First-principles data

Q: What does GGA-PBEsol give for Pt₂Cu₃Al₃ (P6̄2m)?
A: The mean density of states in a window of roughly ±0.2 eV centred on EF is 0.274 states/eV per atom, the Hill-averaged shear modulus GH is 61.43 GPa, the polycrystalline Young's modulus (Hill) is 163.7 GPa, the elastic stiffness c11 is 240.5 GPa, the elastic stiffness c12 is 136.5 GPa and the elastic stiffness c13 is 113.9 GPa.

Q: What does LDA give for Mg3NiO4 (Pm-3m) (+3% uniaxial strain along [110], other dimensions held)?
A: The maximum atom-resolved spin moment is 1.111 μ_B.

Q: What does r²SCAN give for In₂PBi (R3m) (in the unit cell of In₂PSb)?
A: The nearest-neighbor distance averaged over all atoms is 2.644 Å and the average nearest-neighbor distance at the 4-coordinate Bi site is 2.811 Å.

Task: estimate the PET-OMat-S (machine-learned potential) result for Na₄GaBr₅ (I4/m).
Answer: lowest zone-center optical phonon frequency (negative if imaginary) 41.13 cm⁻¹

Task: estimate the GGA-PBEsol result for Mo2RhCu (Pmmm).
Answer: transverse elastic wave velocity in the polycrystal 3.160 km s⁻¹ and Debye temperature from elastic constants 438.8 K

Task: estimate the HSE06 result for Al3B2As5 (Imm2) (-1.5% biaxial strain in the (100) plane).
Answer: lowest zone-center optical phonon frequency (negative if imaginary) 79.71 cm⁻¹

Q: What does GFN1-xTB (tight binding) give for SnGe (P63mc) (+1% uniaxial strain along [0001])?
A: The energy relative to the unstrained structure is 0.846 meV atom⁻¹ and the tension-positive uniaxial stress is 0.874 GPa.

Q: What does r²SCAN give for CsTaOBr₃Cl (P1)?
A: The average volume per atom is 30 Å³ per atom.

Q: What does TPSS give for PtSBr2 (P21/m) (+2% biaxial strain in the (100) plane, other dimensions held)?
A: The calculated band gap is 1.4 eV.

Task: estimate the GW (G₀W₀@HSE06) result for Sr₂Hf₃O₈ (C2/m) (at p = 1.5 GPa).
Answer: calculated Eg^dir 6.859 eV

Q: What does HSE06 give for CdHgZn₃S₅ (R3m)?
A: The ΔEf is -0.8 eV atom⁻¹.

Q: What does r2SCAN+D3(BJ) give for In₂Ga₂STe₃ (P3m1) ((0001) in-plane biaxial strain of +3%, no out-of-plane cell relaxation)?
A: The energy relative to the unstrained structure is 14.89 meV atom⁻¹ and the ⟨σ∥⟩ (tension positive) is 2.418 GPa.

Q: What does GGA-PBEsol give for MgCd₂Se₂Te (Cm)?
A: The maximum phonon frequency at Γ (simulation cell) is 299.3 cm⁻¹.

Task: estimate the GGA-PBEsol result for Sc2AuAl (P4/mmm).
Answer: average volume per atom 19 Å³ per atom

Experimentally, Si0.5Ge0.5 (diamond-type random alloy, Fd-3m) has a highest zone-centre phonon of 490 cm⁻¹ (film, 300 K, Raman scattering).
Task: estimate the GFN1-xTB (tight binding) result for SiGe (Imm2) (-1.6% biaxial strain in the (001) plane) (remark: without LO-TO splitting).
Answer: highest phonon wavenumber at q = 0 (without LO–TO splitting) 396 cm⁻¹

Q: What does GGA-PBEsol give for beryllium selenide (BeSe) (P4₂/mnm) (-2% uniaxial strain parallel to [001])?
A: The average volume per atom is 18 Å³ per atom.

Task: estimate the HSE06+D3 result for ScBrI₂ (C2/m) (at p = 6 GPa).
Answer: calculated Eg^dir 1.882 eV

Task: estimate the r²SCAN result for SrCaSc₄O₈ (F4̄3m) (remark: without LO-TO splitting).
Answer: highest phonon wavenumber at q = 0 (without LO–TO splitting) 648 cm⁻¹

Task: estimate the GGA-PBEsol result for Ni₂SnSb (R3̄m).
Answer: ΔEf 0.0 eV atom⁻¹

Q: What does HSE06+D3 give for AgAuN₄Te₂ (P1̄) (-0.75% uniaxial strain parallel to [010])?
A: The largest Te–ligand distance in the first coordination shell is 2.680 Å and the mean transverse strain ε_trans is 0.146 %.

Task: estimate the MVS result for BaMg2Bi2 (I4/mmm).
Answer: me* 0.39 m0

Task: estimate the PET-OMAD-S (machine-learned potential) result for VTa2Nb2 (C2/m).
Answer: average volume per atom 17 Å³ per atom

Measurements on LaVO4 (monoclinic monazite, P21/c) find a highest zone-centre phonon of 874.1 cm⁻¹ (powder, 300 K, Raman spectroscopy).
Task: estimate the HSE06 result for LaVO4 (I41/a) (remark: without LO-TO splitting).
Answer: highest phonon wavenumber at q = 0 (without LO–TO splitting) 879 cm⁻¹

Task: estimate the WC result for RbMoTeO₆ (P312) (+1% uniaxial strain parallel to [0001]).
Answer: mean density of states in a window of roughly ±0.2 eV centred on EF 0.210 states/eV per atom

Task: estimate the GGA-PBEsol result for WTiC (P3̄m1).
Answer: lowest zone-center optical phonon frequency (negative if imaginary) 71.56 cm⁻¹

Q: What does HSE06 give for Ca₆Se₃S₂ (C2/m)?
A: The avg. distance from S to its 6 NNs is 2.874 Å and the avg. distance from Se to its 6 NNs is 2.941 Å.

Task: estimate the PBE0 result for PbSnSe₂ (Cm).
Answer: calculated band gap 1.2 eV

In experiments on TiPt3 (P-3m1), the volume is 14.61 Å³/atom (diffraction).
Q: What does EAM (force field) give for TiPt₃ (I4/mmm)?
A: The average volume per atom is 15 Å³ per atom.

Q: What does GGA-PBEsol give for KRb₃Pd₂O₄ (Cm)?
A: The Hill-averaged shear modulus GH is 24.15 GPa, the polycrystalline Young's modulus (Hill) is 63.74 GPa, the maximum phonon frequency at Γ (simulation cell) is 518.8 cm⁻¹, the mixing energy relative to Rb₂PdO₂ and K₂PdO₂ in the Immm structure is 3.744 meV atom⁻¹, the Poisson's ratio (Voigt–Reuss–Hill average) is 0.320 and the longitudinal wave velocity of the polycrystalline aggregate is 4.051 km s⁻¹.

Task: estimate the PET-OMat-S (machine-learned potential) result for AgInSeTe (R3m).
Answer: Hill-averaged shear modulus GH 10.37 GPa, polycrystalline Young's modulus (Hill) 28.22 GPa, elastic stiffness c11 61.10 GPa, elastic stiffness c12 33.31 GPa, elastic stiffness c13 17.68 GPa and elastic stiffness c33 49.33 GPa

Task: estimate the GGA-PBEsol result for RbIn₂TlSe₄ (P6̄m2).
Answer: calculated Eg^dir 0.947 eV

Experiment gives unstrained HfO2 (phase not stated) an electronic permittivity of 4 (from refractive index squared) and a refractive index of 1.95 (infrared).
Q: What does GGA-PBEsol give for cotunnite hafnium oxide (Pnma) ((001) in-plane biaxial strain of +2.4%, no out-of-plane cell relaxation)?
A: The lowest zone-center optical phonon frequency (negative if imaginary) is 75.15 cm⁻¹, the mean clamped-ion dielectric constant is 5.812 and the directionally averaged long-wavelength refractive index is 2.411.